First-principles data

Crystal; Symmetry; Case; measured; Method; Result
VNi15Al4 intermetallic; P4/mmm; -; -; r²SCAN; computed energy band gap 0.00 eV
Cs2AgZn2 intermetallic; R-3m; -; -; rev-vdW-DF2; magnetic moment per atom 0.00 μB per atom
Ba3TaAs3O; Pnma; -; -; r²SCAN; ΔEf -1.71 eV/atom
Y3GaO6; Cmc21; -; band gap 5.49 eV (powder, UV-visible absorption); HSE06; computed minimum direct energy gap 5.60 eV
yttrium oxytungstate; P2/c; -; -; HSE06; magnetic moment per atom 0.00 μB per atom
barium copper sulfide (BaCu4S4); I4/m; -; -; r²SCAN+rVV10, with independent particles; "thin-film extinction coefficient (k) at λ = 365 nm 0.35; film refractive index at 365 nm 2.72"
lanthanum bismuth telluride (LaBi3Te6); P2_1/m; (001) slab; -; r²SCAN+rVV10; surface energy γ 0.37 J/m^2
titanium tin oxide (Ti3SnO8); P2; -; -; r²SCANh; "computed minimum direct energy gap 3.92 eV; bandgap calculated with spin–orbit coupling (SOC) 3.77 eV; crystal density 5.12 g cm⁻³; energy relative to competing phases 24 meV atom⁻¹"